First-principles data

## PtGeSe in Pca21
r2SCAN+rVV10 results
average volume per atom: 18.4 Å³/atom
observed: volume 18.24 Å³/atom (diffraction)

## YSe2 in Immm
r2SCAN+rVV10 results
average volume per atom: 25.4 Å³/atom